Computed values

* Ag2HgGeSTe3 (Cm), P substitutional on S, on 1 of 4 sublattice sites: hybrid DFT (HSE06) theoretical widest band gap in the vicinity of the Fermi level 0.398 eV, theoretical HOMO-LUMO energy gap ΔEHL 0.000 eV
* Ti6PtNiSi8 (Pm), neutral Ti vacancy (site 6 of 6), supercell of 32 atoms: r2SCAN+rVV10 electronic density of states near the Fermi level (within about 0.4 eV) 0.543 states/eV per atom
* Rb2NbO3F(100) slab (I4mm), film 6.0 angstroms in thickness: hybrid DFT (HSE06) conduction band minimum below the vacuum level 2.3 eV
* Sr4HfTiO8 (Cmmm): hybrid DFT (HSE06) E_mix (ref. Sr2TiO4 and Sr2HfO4, both I4/mmm) 3.370 meV atom⁻¹
* LaCu2, (110) thin film, ~13 Å thick, outermost Cu replaced by Au: BEEF-vdW electronic density of states near the Fermi level (within about 0.2 eV) 0.709 states/eV per atom
* Pt4Sn (I4/m): PET-OMat-S (machine-learned potential) heat of formation -0.2 eV atom⁻¹
* GeBiTe3 (P-31m), two-dimensional (2D) nanosheet, 3L: rVV10 conduction band minimum below the vacuum level 4.8 eV
* ordered CdAs1.75P0.25 (P1): SevenNet-l3i5 (machine-learned potential) heat of formation -0.1 eV atom⁻¹
* SnPtTe2S2 (P-1): rev-vdW-DF2 reflectance (589 nm) 50.96 %, n(589 nm) 3.910, 589 nm extinction coefficient 2.790, n(193 nm) 1.321, 193 nm extinction coefficient 2.023
* VTaO4 (I41md), Zr substitutional on Ta, on 1 of 6 sublattice sites: DFT (r2SCAN) total magnetic moment per cell 11 Bohr magnetons, max. atomic spin moment ms 1.634 Bohr magnetons
* Pd2Cu3Ga8(010) slab (Cmmm), film 6.1 angstroms in thickness: hybrid DFT (HSE06) (remark: doubtful: it includes the strain energy of another functional's geometry) E_surf 1.2 J/m^2
* Cd3Zn3S4Se2 (P1), neutral Se self-interstitial, supercell size: 36 atoms, reference: pure elements: MS-PBEl (remark: doubtful: it includes the strain energy of another functional's geometry) defect formation energy 1.9 eV
* La2Cu2O5 (Pbam): DFT (r2SCAN) atomic volume 12 Å³ per atom; vs experiment: volume = 12.53 Å³/atom (diffraction)
* SrCu (Pnma), neutral Cu vacancy (site 2 of 2), 32-atom cell: DFT (r2SCAN) maximum host-atom displacement 0.236 angstrom
* Ga2Si2O7 (C2/m), Zn substitutional on Ga, on 1 of 8 sublattice sites: hybrid DFT (HSE06) theoretical widest band gap in the vicinity of the Fermi level 5.262 eV, theoretical HOMO-LUMO energy gap ΔEHL 0.000 eV, total magnetic moment per cell 1 Bohr magnetons, max. atomic spin moment ms 0.129 Bohr magnetons
* AgAu3Hg4SeS3 (P1): hybrid DFT (HSE06) theoretical band gap 1.1 eV
* Pb4Cd2SnTe7 (Cm), Ag substitutional on Pb (site 2 of 4), on 1 of 12 sublattice sites: MACE-MPA-0 (machine-learned potential) substitution energy 1.0 eV
* SnSe5 (C2/m), sheet, 1 layer: HSE12s conduction band minimum below the vacuum level 5.1 eV
* MgYRh (Pnma): DFT (PBEsol) atomic volume 20 Å³ per atom
* RhAuCu14 (Amm2), neutral antisite Au on the Cu sublattice (site 1 of 7), supercell of 48 atoms: r2SCAN+SOC electronic density of states near the Fermi level (within about 0.4 eV) 0.367 states/eV per atom
* NbCo3Ni3Al (Amm2), Sn substitutional on Al, on 1 of 4 sublattice sites: r2SCAN+rVV10 substitution energy 1.2 eV
* arsenopyrite-type FeAsSe(010) slab, film 8.7 angstroms in thickness: r2SCAN+rVV10 E_surf 1.4 J/m^2
* Ir6NiGa5, (001) film, about 13 Å thick ({110} on the underlying cubic axes), with Cd for the outermost Ga: DFT-LDA (remark: doubtful) vacuum work function 5.0 eV
* CdHgZn3Te5 (Cm): hybrid DFT (HSE06) unit-cell edge length a 23.16 angstrom, length of lattice vector b 4.453 angstrom, c-axis length 6.327 angstrom, density 6.069 g/cm3, mean nearest-neighbour distance 2.697 angstrom, cell angle beta (conventional cell) 105.9 degrees